Calculated properties

Q: What does PBE give for CdZn$_{2}$S$_{3}$ (P3m1, trigonal)?
A: The volume is 22.0 Å³ per atom.

Task: estimate the RPBE result for LaYSc$_{2}$O$_{6}$ (R3, rhombohedral).
Answer: volume 15.2 Å³ per atom

Q: What does PBE give for Cs$_{2}$SnPbCl$_{6}$ (P4/mmm, tetragonal) (-2% biaxial strain parallel to (001))?
A: The volume is 34.6 Å³ per atom.

Task: estimate the LDA result for Ti8C5 (R-3m) (-3.6% biaxial strain in the (0001) plane).
Answer: volume 11.2 Å³ per atom

Task: estimate the PBE result for TiW (Cmmm).
Answer: volume 16.2 Å³ per atom

Task: estimate the PET-OMAD-S (machine-learned potential) result for InGa3N4 (Pm-3m).
Answer: volume 10.4 Å³ per atom

Q: What does r2SCAN give for alpha-cristobalite germanium oxide?
A: The volume is 14.7 Å³ per atom.
When GeO2 (P42/mnm) is measured, the volume is 9.23 Å³/atom (diffraction).

Q: What does PBE give for SnGe$_{3}$S$_{2}$Se$_{2}$ (Imm2, orthorhombic) (P = 0.5 GPa)?
A: The volume is 23.4 Å³ per atom.